Calculated properties

crystal; symmetry; system; theory; result; experiment
Ir2B3; Cm, No. 8; ISPIN = 1; r²SCAN; heat of formation -0.12 eV/atom; -
lithium orthotitanate; Cmcm, No. 63; -; GW (G₀W₀@HSE06); calculated band-gap energy 8.16 eV; -
CuBr; P63/mmc; -; r²SCAN; volume 22.3 Å³/atom; CuBr (F-43m): volume = 23.03 Å³/atom (diffraction)
Hg2MnPt3Se6; P-3m1; -; r²SCAN; magnetic moment per atom 0.32 Bohr magnetons per atom; -